Sb2RuTiO6 [C2/m]
functional: MACE-MPA-0 (machine-learned potential)
formation energy per atom: -1.5 eV atom⁻¹

ZnMgSSe [Pm], +1.6% equibiaxial strain in (001), other strain components zero
functional: DFT (PBEsol)
static dielectric constant ε_0: 9

Gd2O3 [P63/mmc]
functional: HSE06 hybrid DFT
volume: 16 Å³/atom
experiment: Gd2O3 (Ia-3): volume = 15.70 Å³/atom (diffraction)

Pd12V2TiZr [I4/mmm]
functional: r²SCAN-L
D(E) averaged from about 0.4 eV below to about 0.4 eV above E_F: 0.557 states/eV per atom
highest spin magnetic moment among all atomic sites: 1.574 Bohr magnetons

Cu3Ag5 [P2/m]
functional: HSE06 hybrid DFT
theoretical electronic band gap: 0.0 eV

C8H20Cl4Se2Sn [P2_1/c], pressurized to 2 GPa
functional: DD-RSH-CAM
theoretical electronic band gap: 5.3 eV

AgGdOSe [P4/nmm]
functional: mBEEF
highest spin magnetic moment among all atomic sites: 6.824 Bohr magnetons

Ag4PdCa5 [P4/mmm], +1% axial strain in the [100] direction
functional: DFT (PBEsol)
theoretical electronic band gap: 0.0 eV

Al3Ni3RuTi [Amm2]
functional: SevenNet-l3i5 (machine-learned potential)
polycrystalline shear modulus in the Voigt-Reuss-Hill approximation: 42.00 GPa
VRH-averaged elastic modulus E: 115.7 GPa
Poisson's ratio (Voigt–Reuss–Hill average): 0.377
longitudinal acoustic velocity (polycrystalline average): 5.706 km/s
transverse acoustic velocity v_T in polycrystalline form: 2.536 km/s
Debye temperature from elastic constants: 363.2 K

Al2Ni3LiHf2 [P3m1], fixed Hf2PdNi3Al2 cell
functional: optPBE-vdW
theoretical electronic band gap: 0.0 eV

FeCoSi [P63/mmc]
functional: r2SCAN meta-GGA
remark: doubtful
compression modulus: 204 GPa

SnTe2 [P63mc]
functional: optB88-vdW
remark: doubtful: it relaxed to a cell whose proportions differ from the given one's by over 8%
D(E) averaged from about 0.2 eV below to about 0.2 eV above E_F: 0.616 states/eV per atom

Sn4AgPd3Ca2 [P-4m2]
functional: MACE-MPA-0 (machine-learned potential)
formation energy per atom: -0.6 eV atom⁻¹

PtCo3Fe4 [I4/mmm]
functional: DFT (PBEsol)
D(E) averaged from about 0.2 eV below to about 0.2 eV above E_F: 0.847 states/eV per atom
spin polarization around the Fermi energy: -63.47 %
highest spin magnetic moment among all atomic sites: 2.717 Bohr magnetons
MAE per atom (> 0 for easy axis): 0.202 meV atom⁻¹
K_MCA (> 0 for an easy axis): 2.781 MJ/m³
μ_orb of the most magnetic element: 0.059 Bohr magnetons

Hf3NbZn8 [P3m1]
functional: DFT (PBEsol)
theoretical electronic band gap: 0.0 eV

rhombohedral arsenic, +4.5% axial strain in the [11-20] direction
functional: r²SCAN+rVV10
remark: doubtful: the k-mesh, or the interpolation on it, may be too coarse
D(E) averaged from about 0.2 eV below to about 0.2 eV above E_F: 0.083 states/eV per atom